crystal & space group & system & method & result & measured \\
\hline
monoclinic ZrO$_{2}$ & P2$_{1}$/c & (010) face, 10.5 Å thick & DFT (LDA) & calculated min. direct gap 2.402 eV & bulk ZrO2 (monoclinic, P21/c): smallest direct gap = 5.3 eV (electron energy loss spectroscopy) \\
ordered Sr$_{0.5}$Ca$_{0.5}$O & P$\bar{6}$m2 & (11$\bar{2}$0) face, 3.4 Å thick & DFT-PBEsol & ionisation energy 1.79 eV & - \\
NbP & I4$_{1}$md & (110) face, 8.2 Å thick & DFT-PBEsol & average nearest-neighbor distance 2.461 Å; film thickness (nucleus to nucleus) 7.152 Å; minimum interatomic distance 2.380 Å & - \\
TaSiC2 & P63mc & (10-10) surface, 11.1 Å film & DFT-PBEsol & DOS near E$_{F}$ (about ±0.2 eV) 0.212 states/eV per atom & - \\
LaB6 & Pm-3m & (111) surface, 9.5 Å film & r2SCAN+rVV10 & DOS near E$_{F}$ (about ±0.2 eV) 0.077 states/eV per atom & - \\
V & Im-3m & Ta substituting for V, 1 in 32 & DFT-PBE & DOS near E$_{F}$ (about ±0.4 eV) 1.617 states/eV per atom & - \\
Ba$_{2}$Mn$_{2}$OSe$_{2}$F$_{2}$ & I4/mmm & (100) face, 6.4 Å thick & CHGNet 0.3.0 (machine-learned potential) & surface energy σ 0.46 J/m^2 & - \\
Ti$_{4}$CN$_{3}$ & R$\bar{3}$m & - & DFT (r2SCAN) & lattice parameter a 3.013 Å; unit-cell parameter c 29.56 Å; mass density 5.262 g/cm³; average nearest-neighbor distance 2.123 Å; minimum interatomic distance 2.120 Å & - \\